Computed values

Task: estimate the SevenNet-0 (machine-learned potential) result for YAsO₂F₂ (P-4m2, #115) (remark: without LO-TO splitting).
Answer: ω_max(Γ) 437 1/cm

Task: estimate the DFT (LDA) result for C₃BrN (P2₁/m, #11) (remark: doubtful: it includes the strain energy of another functional's geometry).
Answer: enthalpy of formation 0.79 eV per atom

Q: What does DFT-PBEsol give for Na₂HfSeO₆ (R-3, #148)?
A: The c13 is 91.85 GPa, the c33 is 258.8 GPa, the c44 is 79.31 GPa, the Voigt-Reuss-Hill Poisson ratio ν_VRH is 0.259, the aggregate compressional wave velocity VP is 6.697 km/s and the polycrystalline shear wave velocity is 3.818 km/s.

Q: What does DFT-PBEsol give for Na2TeBr3Cl3 (Cm)?
A: The CBM effective mass is 1.19 m₀.

Task: estimate the DFT-HSE06 result for HAlO2 (R3m).
Answer: computed band gap 7.84 eV

Task: estimate the BEEF-vdW result for Rh3Pd (I4/mmm).
Answer: N(E) within ~0.2 eV of EF 1.721 states/eV per atom, average vF 3.121 10⁵ m/s, intraband plasma frequency ωp (isotropic average) 6.497 eV, ħω_p,ab 6.922 eV, ωp ∥ c 5.549 eV and directionally averaged resistivity–mean free path product 4.863 10⁻¹⁶ Ω m²

Task: estimate the BLYP result for MgHgZnSe₃ (P3m1, #156) (remark: without LO-TO splitting).
Answer: ω_max(Γ) 286 1/cm

Q: What does PET-OMat-S (machine-learned potential) give for AgAu₂Al (P6₃/mmc, #194)?
A: The bulk modulus K is 104 GPa.

Task: estimate the DFT-r2SCAN result for Nb₃Co₂Mg₃ (P-62m, #189).
Answer: cell volume per atom 16.5 Å3/atom

Task: estimate the PET-OMAD-S (machine-learned potential) result for ordered GaP₀.₄As₀.₄Sb₀.₂ (R3m, #160) (-0.5% (10-10) biaxial strain).
Answer: E_strained − E_unstrained 0.469 meV atom⁻¹ and average in-plane normal stress (+ tensile, − compressive) -0.661 GPa

Q: What does DFT-r2SCAN give for SrMg2P2 (P-3m1)?
A: The density ρ is 2.840 g/cm³, the average nearest-neighbor distance is 2.704 Å, the length of lattice vector a is 4.294 Å, the unit cell dimension c is 7.257 Å and the average distance from the P site to its 4 nearest neighbors is 2.603 Å.

Task: estimate the DFT-r2SCAN result for ordered CuIn₀.₅Ga₀.₅S₂ (I-42m, #121).
Answer: enthalpy of formation -0.69 eV per atom

Q: What does DFT-r2SCAN give for Rb₂TlInO₄ (P2/m, #10) (+1% (010) biaxial strain)?
A: The min. optical phonon freq. at Γ (imag. as negative) is 70.18 1/cm, the one-third of the trace of the high-frequency dielectric tensor is 4.209 and the isotropically averaged refractive index n(λ → ∞) is 2.052.

Task: estimate the DFT-HSE06 result for nickel monoboride (Cmcm, #63).
Answer: min. optical phonon freq. at Γ (imag. as negative) 200.5 1/cm

Task: estimate the DFT-r2SCAN result for RbScTeSe (P1).
Answer: density ρ 4.519 g/cm³, average nearest-neighbor distance 2.955 Å, length of lattice vector a 7.235 Å, b-axis lattice constant 7.238 Å, unit cell dimension c 8.545 Å and average distance between Te and its 3 nearest neighbours 2.963 Å

Q: What does DFT (LDA) give for CsAuSe (Cmcm, #63)?
A: The CBM effective mass is 0.33 m₀.

Task: estimate the mBEEF result for ZrTaV₄ (F-43m, #216).
Answer: computed band gap 0.00 eV

Task: estimate the r2SCAN+rVV10 result for Ti₂Te (P6₃/mmc, #194).
Answer: cell volume per atom 20.0 Å3/atom

Task: estimate the DFT-PBEsol result for ordered In₀.₅Ga₀.₅As₀.₂₅P₀.₇₅ (C2, #5).
Answer: cell volume per atom 23.2 Å3/atom

Task: estimate the DFT-HSE06 result for Rb2MgSiSe4 (I-42m) (on the lattice of Rb2MgSiS4).
Answer: min. optical phonon freq. at Γ (imag. as negative) 66.94 1/cm

Task: estimate the DFT-r2SCAN result for KInO₂ (R3m, #160).
Answer: min. optical phonon freq. at Γ (imag. as negative) 105.1 1/cm, basal-plane (⊥ c) lattice thermal conductivity at T = 300 K 13.08 W/m-K and c-axis phonon thermal conductivity κph at T = 300 K 5.844 W/m-K

Q: What does CAM-B3LYP give for bismuth tungstate (Aea2, #41) (-2.25% axial strain along [010] at fixed cross-section)?
A: The computed band gap is 6.15 eV.

Q: What does MACE-MPA-0 (machine-learned potential) give for Co₃Si (Pm-3m, #221) (remark: without LO-TO splitting)?
A: The ω_max(Γ) is 287 1/cm.

In experiments on TaAs (I41md), the highest zone-centre phonon is 261 cm⁻¹ (at room temperature, by polarised Raman scattering, on a single crystal).
Task: estimate the DFT-HSE06 result for tantalum arsenide (P-62m, #189) (remark: without LO-TO splitting).
Answer: ω_max(Γ) 288 1/cm

Task: estimate the MACE-MPA-0 (machine-learned potential) result for CdLaYAl (F-43m, #216).
Answer: bulk modulus K 51 GPa

Task: estimate the PET-OMAD-S (machine-learned potential) result for Rb₂MgZnSTe₂ (Cm, #8).
Answer: VRH shear modulus G 10.80 GPa, Hill Young's modulus EH 27.46 GPa, Voigt-Reuss-Hill Poisson ratio ν_VRH 0.271, aggregate compressional wave velocity VP 2.903 km/s, polycrystalline shear wave velocity 1.627 km/s and Debye temperature derived from elastic moduli 170.1 K

Task: estimate the MACE-MPA-0 (machine-learned potential) result for SrGaTlS₄ (P4/nbm, #125) (remark: without LO-TO splitting).
Answer: ω_max(Γ) 334 1/cm

Q: What does DFT-PBEsol give for CsNa4Cl5 (Immm) (remark: doubtful)?
A: The hole conductivity effective mass (directional harmonic mean) is 0.985 m₀.

Task: estimate the DFT-PBEsol result for TiMo₂ (Cmmm, #65).
Answer: bulk modulus K 213 GPa

Q: What does DFT-r2SCAN give for TiW2C2 (Immm)?
A: The length of lattice vector a is 3.015 Å, the b-axis lattice constant is 4.283 Å, the unit cell dimension c is 9.088 Å, the density ρ is 12.44 g/cm³ and the average nearest-neighbor distance is 2.109 Å.

Q: What does DFT-PBEsol give for NiAu₂In (P4/mmm, #123)?
A: The Debye temperature derived from elastic moduli is 203.8 K.

Q: What does optB88-vdW give for La₂IrTe (R-3m, #166)?
A: The cell volume per atom is 30.5 Å3/atom.